* Cs2SnH5F (I4mm), on the lattice of Rb2SnH5F: DFT-r2SCAN theoretical VBM–CBM gap 2.68 eV
* C15H30InN3O3S3 (P-1): DFT (LDA) theoretical VBM–CBM gap 3.43 eV
* N₂Sn₃Zn (No. 194): OFR2 theoretical VBM–CBM gap 0.00 eV
* LaNaO₆Sn₂ (No. 123): HSEsol theoretical VBM–CBM gap 3.25 eV
* beta-CrO₄P, AFM stacking of FM (001) layers: DFT-PBEsol theoretical VBM–CBM gap 1.15 eV
* CFN (No. 129): rVV10 theoretical VBM–CBM gap 5.19 eV
* CrCuGa₂Ir₂Zr₂ (No. 115): DFT (LDA) theoretical VBM–CBM gap 0.00 eV
* O₃W (No. 113), uniaxial strain ε = -0.8% along [001]: DFT-HSE06 theoretical VBM–CBM gap 2.58 eV; vs experiment: unstrained O3W (P21/c): band gap = 2.8 eV (approximate)
* orthorhombic BCr₂, uniaxial strain ε = +1.5% along [100]: DFT-HSE06 theoretical VBM–CBM gap 0.00 eV; vs experiment: unstrained BCr2 (Fddd): band gap = 0 eV (a metal, no gap)
* La4NiPt3Sn2 (Cm), +1% biaxial strain in the (010) plane: r2SCAN+rVV10 theoretical VBM–CBM gap 0.00 eV
* CdBe2HgTe4 (I-42m): DFT-HSE06 theoretical VBM–CBM gap 1.67 eV
* NiCuAl (Imma), at 4.5 GPa: DFT-r2SCAN theoretical VBM–CBM gap 0.00 eV
* ordered Ga₀.₂₅Sc₀.₇₅N (No. 12): TASK theoretical VBM–CBM gap 1.45 eV
* vacancy-ordered double perovskite Rb2SeBr6 (Fm-3m), -1.2% uniaxial strain along [111]: DD-r2SCANH theoretical VBM–CBM gap 3.35 eV
* PSnTe₂Y₄ (No. 10), P2/m ordered phase, 46% dissimilar pairs: DFT-HSE06 theoretical VBM–CBM gap 0.00 eV
* BiBr₆InRb₂ (No. 225): evGW0@r2SCAN theoretical VBM–CBM gap 1.68 eV